Computed values

intermetallic MoPtNi2 (space group I-4m2, no. 119)
functional: BEEF-vdW
energy of formation: -0.16 eV per atom

4H-Ge (space group P6_3/mmc, no. 194)
functional: PET-MAD-S 1.6 (machine-learned potential)
remark: without LO-TO splitting
top optical phonon: 288 cm⁻¹
lab value: Ge (diamond cubic, Fd-3m): highest zone-centre phonon 300.5 cm⁻¹ (300 K, micro-Raman spectroscopy)

ordered In0.25Ga0.5Al0.25Sb0.75As0.25 (space group P1, no. 1)
functional: r2SCAN
volume: 28.8 Å³ per atom

tantalum oxide Ta2O5 (space group Pmmn, no. 59), -0.8% (100) biaxial strain
functional: PET-OMAD-S (machine-learned potential)
remark: doubtful
energy relative to the unstrained cell: 2.642 meV/atom
mean in-plane stress, positive in tension: -3.890 GPa

cesium thallium vanadium selenide Cs2TlVSe4 (space group I-42m, no. 121)
functional: r2SCAN
lowest optical phonon at the zone centre (negative if imaginary): 30.08 cm⁻¹
mean electronic relative permittivity: 5.113
long-wavelength refractive index (mean over directions): 2.261

Mg5CdS3Se3 (space group Pmm2)
functional: LDA
energy of formation: -1.22 eV per atom

LaPdZnGa2 (space group F222)
functional: r2SCAN+SOC
density of states within about 0.4 eV of the Fermi level: 0.583 states/eV per atom

ScLu2AlO6 (space group C2/m)
functional: MACE-MPA-0 (machine-learned potential)
volume: 11.3 Å³ per atom